Calculated properties

## TlPbI3 [Cmcm], Se substituting for I (site 1 of 2), 5.56% Se
DFT (PBEsol) results
a: 4.586 Å
lattice constant b: 14.90 Å
lattice constant c: 11.43 Å
average bond length at the dopant site (4 nearest neighbors): 2.956 Å
change in cell volume per atom: -1.532 %

## molybdenum phosphide (MoP) [No. 187]
DFT (PBE) results
a: 3.243 Å
lattice constant c: 3.196 Å
density: 7.240 g/cm³
nearest-neighbor distance averaged over all atoms: 2.462 Å
shortest interatomic contact: 2.462 Å
measured: a = 3.23, c = 3.2 Å (WC type), density 7.34 g/cm³

## BiMn₂SbO₆ [No. 146], Cd_{Mn} (site 1 of 2), site fraction 1/6
DFT (PBE) results
a: 5.654 Å
lattice constant c: 14.25 Å
average bond length at the dopant site (6 nearest neighbors): 2.293 Å
change in cell volume per atom: 3.101 %

## CoNi3Al4 [P4/mmm], Rh substituting for Co, 1 in 4
DFT (PBEsol) results
a: 2.856 Å
lattice constant c: 11.52 Å
average bond length at the dopant site (8 nearest neighbors): 2.513 Å
change in cell volume per atom: 1.160 %

## HfZr₂CN₂ [No. 156]
DFT (r2SCAN) results
a: 3.258 Å
lattice constant c: 7.975 Å

## GeBi2Sb2Te7 [P3m1]
rVV10 results
a: 4.418 Å
lattice constant c: 24.10 Å

## silicon carbide (SiC) [No. 156], N_{C} (site 4 of 5), 20% N-doped
DFT (r2SCAN) results
a: 3.078 Å
lattice constant c: 12.42 Å
average bond length at the dopant site (4 nearest neighbors): 1.868 Å
change in cell volume per atom: -1.335 %

## SnGe₂SiO₈ [No. 12]
DFT (r2SCAN) results
a: 8.782 Å
lattice constant b: 5.852 Å
lattice constant c: 4.470 Å
lattice angle β of the conventional cell: 91.04 deg

## LuInO₃ [No. 148]
DFT (r2SCAN) results
a: 5.589 Å
lattice constant c: 14.74 Å
density: 8.442 g/cm³
nearest-neighbor distance averaged over all atoms: 2.152 Å
shortest interatomic contact: 2.146 Å
measured: LuInO3 (P63cm): density 8.3 g/cm³

## Al₂NP [No. 156], Zn_{Al} (3-fold site), site fraction 1/18
DFT (PBE) results
a: 3.468 Å
lattice constant c: 5.861 Å
average bond length at the dopant site (3 nearest neighbors): 2.271 Å
change in cell volume per atom: 0.072 %

## CdHgTe2, (11-20) film, about 9 Å thick ({110} on the underlying cubic axes)
DFT (PBEsol) results
a: 7.958 Å
lattice constant b: 7.973 Å
nearest-neighbor distance averaged over all atoms: 2.770 Å
vertical height h between the lowest and highest atoms: 7.472 Å

## nickel bromide (NiBr₂), Te_{Br} in a sheet, site fraction 1/24
DFT (r2SCAN) results
a: 3.665 Å
vertical height h between the lowest and highest atoms: 2.977 Å
average bond length at the dopant site (3 nearest neighbors): 2.614 Å
relative change in area per atom: -0.003 %

## InAlO₃ [No. 155], N_{O} (next to 2 Al and 2 In), site fraction 1/24
DFT (r2SCAN) results
a: 5.200 Å
lattice constant c: 13.62 Å
average bond length at the dopant site (4 nearest neighbors): 2.059 Å
change in cell volume per atom: 0.533 %

## HgIn [No. 166]
DFT (PBE) results
a: 3.679 Å
lattice constant c: 13.96 Å
measured: a = 3.576, c = 13.068 Å (diffraction)

## Sc₃YAl₂N₆ [No. 25]
DFT (r2SCAN) results
a: 3.110 Å
lattice constant b: 4.556 Å
lattice constant c: 9.364 Å

## NbHfTe₄ [No. 187], As_{Te} (next to 3 Nb), 6.25% As-doped
rev-vdW-DF2 results
a: 3.787 Å
lattice constant c: 13.91 Å
average bond length at the dopant site (3 nearest neighbors): 2.631 Å
change in cell volume per atom: 0.936 %

## Co₄HfZrSi₄ [No. 65]
DFT (PBEsol) results
a: 5.238 Å
lattice constant b: 9.580 Å
lattice constant c: 5.238 Å
density: 7.806 g/cm³
nearest-neighbor distance averaged over all atoms: 2.352 Å
average distance d_avg from Si to the 5 nearest atoms: 2.245 Å

## Pb3SeTe2 [P-3m1]
DFT (PBE) results
a: 4.551 Å
lattice constant c: 11.16 Å

## Ge5STe4 [Cm]
DFT (LDA) results
a: 7.204 Å
lattice constant b: 4.058 Å
lattice constant c: 16.57 Å
density: 6.263 g/cm³
nearest-neighbor distance averaged over all atoms: 2.703 Å
lattice angle β of the conventional cell: 97.50 deg

## NiRu [P4/mmm]
DFT (PBEsol) results
a: 2.559 Å
lattice constant c: 3.640 Å
density: 11.13 g/cm³
nearest-neighbor distance averaged over all atoms: 2.559 Å
shortest interatomic contact: 2.559 Å

## TaTi₃Si₄ [No. 47], As_{Si} (site 2 of 2), 6.25% As-doped
DFT (PBE) results
a: 3.599 Å
lattice constant b: 4.499 Å
lattice constant c: 7.511 Å
average bond length at the dopant site (12 nearest neighbors): 2.868 Å
change in cell volume per atom: 1.248 %

## SrGaAlTe₄ [No. 23], La_{Sr}, site fraction 1/4
DFT (PBE) results
a: 6.768 Å
lattice constant b: 8.272 Å
lattice constant c: 8.306 Å
average bond length at the dopant site (8 nearest neighbors): 3.418 Å
change in cell volume per atom: -1.796 %

## CaCu5-type LaCu₅, Au_{Cu} (8-fold site), 6.67% Au-doped
DFT (PBEsol) results
a: 5.124 Å
lattice constant c: 4.073 Å
average bond length at the dopant site (8 nearest neighbors): 2.634 Å
change in cell volume per atom: 2.265 %

## hafnium nitride (HfN) [No. 194]
DFT (PBEsol) results
a: 3.120 Å
lattice constant c: 5.379 Å

## CaZn₂Sb₂ [No. 164], In_{Zn}, site fraction 1/12
DFT (r2SCAN) results
a: 4.496 Å
lattice constant c: 7.418 Å
average bond length at the dopant site (4 nearest neighbors): 2.861 Å
change in cell volume per atom: 1.891 %

## ordered Ga₀.₅Al₀.₅As [No. 156], C_{As} (site 1 of 6), site fraction 1/18
DFT (r2SCAN) results
a: 3.947 Å
lattice constant c: 19.58 Å
average bond length at the dopant site (4 nearest neighbors): 2.007 Å
change in cell volume per atom: -3.608 %

## Si₃C, slab cut parallel to the (11-20) plane, slab thickness of about 8 Å
DFT (PBEsol) results
a: 5.731 Å
lattice constant b: 6.292 Å
nearest-neighbor distance averaged over all atoms: 1.996 Å
vertical height h between the lowest and highest atoms: 8.005 Å

## InGaP2 [R3m], Pb substituting for In (site 1 of 2), 1 in 8
DFT (PBEsol) results
a: 4.018 Å
lattice constant c: 39.54 Å
average bond length at the dopant site (4 nearest neighbors): 2.622 Å
change in cell volume per atom: 1.478 %

## BaPbZr₂O₆ [No. 38]
DFT (PBEsol) results
a: 4.162 Å
lattice constant b: 8.366 Å
lattice constant c: 8.378 Å

## silver (Ag) [No. 166]
DFT (r2SCAN) results
a: 2.910 Å
lattice constant c: 21.30 Å
density: 10.32 g/cm³
nearest-neighbor distance averaged over all atoms: 2.901 Å
shortest interatomic contact: 2.901 Å
measured: Ag (Fm-3m): density 10.5 g/cm³ (pure)

## ordered Cs₀.₅Rb₀.₅Cl [No. 123], S_{Cl}, site fraction 1/16
DFT (PBEsol) results
a: 5.640 Å
lattice constant c: 4.010 Å
average bond length at the dopant site (8 nearest neighbors): 3.473 Å
change in cell volume per atom: 0.288 %

## AgCu₃Cl₂Br₂ [No. 6], Te_{Br} (next to 4 Cu), 25% Te-doped
DFT (PBEsol) results
a: 6.644 Å
lattice constant b: 3.867 Å
lattice constant c: 6.847 Å
change in cell volume per atom: 1.305 %